With DFT (r2SCAN), we obtain for the strontium zinc arsenide Sr2Zn2As3 [C2/m] an atomic volume of 24.0 A^3/atom. When it is measured, the volume is 23.86 Å³/atom (173 K, diffraction). Calculations on KAgO [I4/mmm] with DFT (r2SCAN) yield an atomic volume of 22.0 A^3/atom. Experiment gives KAgO (I4/mmm) a volume of 22.40 Å³/atom (diffraction).